Simulation summary

## AlNbTiC (space group P-3m1, trigonal)
optB88-vdW results
electronic density of states near the Fermi level (within about 0.4 eV): 0.359 states/eV per atom

## Pb2Cd4Se3Te3 (space group P3m1)
GGA-PBEsol results
conduction-band effective mass: 0.23 m_e

## NiPtCo6 (space group P-6m2, hexagonal), uniaxial strain ε = -1.6% along [0001]
GGA-PBEsol results
⟨ε⊥⟩: 0.415 %

## SnSe2, 2D form, biaxial strain ε∥ = +6%
HSE06 hybrid DFT results
VBM depth below vacuum: 7.0 eV

## Pt4Ni4Ge3Sn5 (space group Pm)
RPBE results
calculated band gap: 0.0 eV

## rutile HfO2 (space group P42/mnm, tetragonal)
HSE06 hybrid DFT results
calculated Eg (direct): 5.637 eV
lab value: HfO2 (phase not stated): smallest direct gap 5.9 eV

## IrCo (space group P4/nmm, tetragonal), ordered P4/nmm structure with 50% unlike-atom pairs
GGA-PBE results
remark: doubtful
energy per atom referenced to the P4/nmm-ordered phase with 17% unlike pairs: 0.269 meV/atom

## BiLi6KO6 (space group R-3m, rhombohedral), uniaxial strain ε = +0.5% along [1-100]
GGA-PBE results
ε(0): 11

## Sc2LuLaO6 (space group P4/mmm, tetragonal)
MACE-MPA-0 (machine-learned potential) results
remark: without LO-TO splitting
top zone-centre optical mode: 812 cm⁻¹

## PbZrBa2O6 (space group P4/mmm, tetragonal), (001) biaxial strain, ε = +1.2%
GGA-PBEsol results
unit cell dimension a: 4.283 Å
c-axis lattice parameter: 8.366 Å
density: 7.241 g/cm3
average nearest-neighbor distance ⟨dNN⟩: 2.280 Å
shortest center-to-vertex distance in the Pb coordination polyhedron: 2.139 Å
maximum distance from Pb to its first-shell neighbors: 2.141 Å

## Al2PAs (space group R3m), +0.5% biaxial strain in the (0001) plane
GGA-PBEsol results
energy relative to the unstrained structure: 0.544 meV/atom
average in-plane normal stress (+ tensile, − compressive): 0.848 GPa

## PbOsPAs (space group P3m1)
PET-OMAD-S (machine-learned potential) results
volume per atom: 24 Å3/atom

## cubic Cs3Sb (space group Fm-3m), +2.4% uniaxial strain along [110]
GGA-PBE results
calculated Eg (direct): 1.152 eV
lab value: unstrained Cs3Sb (alloy, Fd-3m): band gap 1.6 eV (300 K)

## SnFe2BaO6 (space group R3, rhombohedral)
SevenNet-0 (machine-learned potential) results
VRH shear modulus G: 48.22 GPa
Young's modulus (Voigt–Reuss–Hill average): 127.3 GPa
C11: 213.9 GPa
C12: 87.43 GPa
C13: 68.48 GPa
C33: 188.2 GPa

## Ta2LiRbO6 (space group P4/mmm, tetragonal)
SevenNet-0 (machine-learned potential) results
formation energy: -2.6 eV/atom

## rutile SnO2 (space group P42/mnm), +1.2% shear strain between [100] and [001]
HSE06@PBE results
calculated band gap: 2.7 eV
lab value: unstrained SnO2 (rutile, P42/mnm): band gap 3.5 eV

## Al2GaN3 (space group Immm, orthorhombic)
DFT-LDA results
calculated band gap: 2.5 eV
lab value: Al2GaN3 (alloy, P63mc): band gap 4.87 eV (film, optical transmittance and reflectance)

## RbAlO2 (space group Fd-3m), +1.6% biaxial strain in the (001) plane
PET-OMAD-S (machine-learned potential) results
energy relative to the unstrained structure: 2.051 meV/atom
average in-plane normal stress (+ tensile, − compressive): 1.248 GPa

## YSrNa3Se4 (space group P-43m, cubic)
PET-OMat-S (machine-learned potential) results
VRH shear modulus G: 8.85 GPa
Young's modulus (Voigt–Reuss–Hill average): 24.19 GPa
C11: 43.05 GPa
C12: 24.02 GPa
C44: 8.43 GPa
Poisson's ratio (Voigt–Reuss–Hill average): 0.367

## Ta2CSi (space group Pmmn, orthorhombic), at 12 GPa
GGA-PBEsol results
electronic density of states near the Fermi level (within about 0.2 eV): 0.516 states/eV per atom

## ordered GaSb0.5As0.5 (space group P-4m2, tetragonal), (100) biaxial strain, ε = +3%
DFT-LDA results
c-axis lattice parameter: 17.98 Å
density: 5.370 g/cm3
average nearest-neighbor distance ⟨dNN⟩: 2.543 Å
shortest center-to-vertex distance in the As coordination polyhedron: 2.487 Å
maximum distance from As to its first-shell neighbors: 2.532 Å
εzz (z normal to the (100) plane): -1.577 %

## ordered Sc0.8In0.2N (space group C2/m, monoclinic), (001) biaxial strain, ε = +1%
GGA-PBE results
calculated Eg (direct): 1.316 eV

## Al8P2As3Sb3 (space group P3m1), -2.4% uniaxial strain along [0001]
GGA-PBE results
energy relative to the unstrained structure: 5.567 meV/atom
applied uniaxial stress (σ > 0 for tension): -2.904 GPa

## BAl5P6 (space group Cm, monoclinic)
HSE06@PBE results
calculated Eg (direct): 2.000 eV